{"compound": "MnNbAl", "space_group": "P63/mmc", "method": "HSE06", "cell volume per atom [Å^3/atom]": 16.3}
{"compound": "MgSc2Ba", "space_group": "Fm-3m", "method": "HSE06", "cell volume per atom [Å^3/atom]": 29.7}
{"compound": "AgAlMo5Ti", "space_group": "Pmm2", "method": "PBEsol", "cell volume per atom [Å^3/atom]": 15.3}
{"compound": "Sn2AlAg3Sr6", "space_group": "C2", "system": "uniaxial strain ε = +1% along [001]", "method": "HSE06", "cell volume per atom [Å^3/atom]": 33.9}
{"compound": "CaMgPH", "space_group": "R-3m", "system": "+1% biaxial strain in the (11-20) plane", "method": "PBEsol", "cell volume per atom [Å^3/atom]": 18.3}
{"compound": "4H-Ge", "space_group": "P63/mmc", "system": "+3.6% biaxial strain in the (11-20) plane", "method": "HSE12s", "cell volume per atom [Å^3/atom]": 24.3, "experimental value": "unstrained Ge (Fd-3m): volume = 22.63 Å³/atom (diffraction)"}
{"compound": "GeS2", "space_group": "I-42d", "method": "MACE-MPA-0 (machine-learned potential)", "cell volume per atom [Å^3/atom]": 25.3, "experimental value": "volume = 22.88 Å³/atom (diffraction)"}
{"compound": "SnHf2", "space_group": "Cmmm", "system": "(100)-plane biaxial strain: +2%", "method": "HSE06", "cell volume per atom [Å^3/atom]": 22.0}
{"compound": "Hg4SnSe5", "space_group": "I-4", "method": "LDA", "cell volume per atom [Å^3/atom]": 29.5}
{"compound": "FeCuC5N6O", "space_group": "I4mm", "system": "-2.4% biaxial strain in the (001) plane", "method": "r²SCAN", "cell volume per atom [Å^3/atom]": 18.8}
{"compound": "Au2Na3Br", "space_group": "P4/mmm", "method": "r²SCAN", "cell volume per atom [Å^3/atom]": 22.4}
{"compound": "RuGe2", "space_group": "C2/m", "system": "external pressure of 10 GPa", "method": "PBEsol", "cell volume per atom [Å^3/atom]": 14.5}